In2AlGaTe4 [Cm] by r2SCAN => 589 nm reflectivity 43.70 %, n at 589 nm 4.526, absorption index k at 589 nm 1.272, n at 193 nm 1.292, absorption index k at 193 nm 2.315
β-CuCNS [R3m, #160], -1.6% [11-20] uniaxial strain by HSE06 => calculated bandgap 3.56 eV [observed: unstrained CuCNS (beta, hexagonal (rhombohedral), R3m): band gap 3.6 eV (powder, UV-visible absorption)]
Ba2SeH2 [I4/mmm], -0.8% uniaxial strain along [100] by r2SCAN => strain energy 0.416 meV/atom, uniaxial normal stress (compression negative) -0.578 GPa
PbZn7O8 [P3m1, #156], biaxially strained by +4.5% in the (0001) plane by r2SCAN => relative change in the (0001) interplanar spacing -4.170 %
NaLiPb2S3 [Cm] by HSE06 => E_form -0.86 eV per atom
Pb2ZnHgTe4 [P2/m, #10] by GAM (remark: doubtful: it includes the strain energy of another functional's geometry) => E_form 0.01 eV per atom
CdMnSe2 [Cm, #8], biaxially strained by -1.6% in the (001) plane by r2SCAN (remark: doubtful) => hole effective mass (harmonic mean over directions) 0.433 m₀
KHgTlCl6 [P312, #149] by TASK => me* 1.76 m₀
AgSn2InTe4 [P2/m, #10], biaxially strained by +1.5% in the (100) plane by PET-OMAD-S (machine-learned potential) => strain energy 2.285 meV/atom, average in-plane stress (σxx + σyy)/2 (tensile > 0) 0.854 GPa
Lu2NiGa [P4/mmm, #123] by PBEsol+DMFT => largest long-lived d-shell local moment in the paramagnetic state 0.085 μB, maximum instantaneous local moment of a d shell 1.027 μB, quasiparticle mass enhancement factor m*/mb 1.135
SrAuAs [P-6m2, #187], biaxially strained by -2.4% in the (0001) plane by r2SCAN => average volume per atom 24.2 A^3/atom
CaZn2Ga [R-3m] by HSE06 => C33 54.82 GPa, C44 19.40 GPa, isotropic Poisson ratio (VRH) 0.274, longitudinal wave speed cL in a polycrystal 4.060 km/s, transverse wave speed cT in a polycrystalline solid 2.265 km/s, Debye temperature from elastic constants 269.9 K
TiSi3NbC5 [P3m1, #156] by PBEsol+SOC => DOS within ~0.2 eV of EF 0.318 states/eV per atom
Sc2GeSe4 [P1, #1], P1-ordered, unlike-pair fraction 61% by HSE06 => calculated bandgap 1.22 eV
MgLa2Cu3Al4 [P-4m2] by PBEsol (remark: doubtful) => DOS within ~0.2 eV of EF 0.709 states/eV per atom
RuAg6Pd2 [Immm, #71] by PET-OMat-S (machine-learned potential) (remark: without LO-TO splitting) => maximum zone-center phonon frequency (no LO-TO splitting) 163 1/cm
ScZnGaO4 [R3m, #160], biaxially strained by +1.2% in the (0001) plane by PBEsol => strain energy 2.649 meV/atom, average in-plane stress (σxx + σyy)/2 (tensile > 0) 3.297 GPa
SiP2O6F2 [P-3, #147] by mBEEF => hole effective mass (harmonic mean over directions) 2.717 m₀
WZ InAs, [0001], [1-100] shear strain component = +2.25% by r²SCAN0 => calculated minimum vertical band gap 1.435 eV, strain energy 1.224 meV/atom, shear stress τ 0.629 GPa [observed: InAs (wurtzite, P63mc): band gap 0.48 eV (nanostructure, 10 K, polarized photocurrent spectroscopy)]
KHg4Bi3 [P4/mmm, #123] by r2SCAN => ρ_calc 9.380 g/cm^3, nearest-neighbor distance averaged over all atoms 3.135 angstrom, cell parameter a 5.742 angstrom, cell length c 7.885 angstrom, mean Hg-site bond distance (CN = 9) 3.465 angstrom
TaVAl6 [Cmmm, #65], biaxially strained by -2% in the (010) plane by r2SCAN (remark: doubtful) => strain energy 14.19 meV/atom
Sr2Ag2PSb [P-6m2, #187], +4.5% biaxial (10-10) strain at constant perpendicular cell length by r2SCAN => strain energy 33.82 meV/atom, average in-plane stress (σxx + σyy)/2 (tensile > 0) 4.212 GPa
In3B2Sb3P2 [C2/m, #12] by r2SCAN (remark: doubtful) => DOS within ~0.2 eV of EF 0.425 states/eV per atom
ZrTiPd2 [P4/mmm], -1.5% biaxial strain in the (001) plane by HSE06 => DOS within ~0.2 eV of EF 0.613 states/eV per atom, mean carrier speed at the Fermi energy 5.165 10⁵ m/s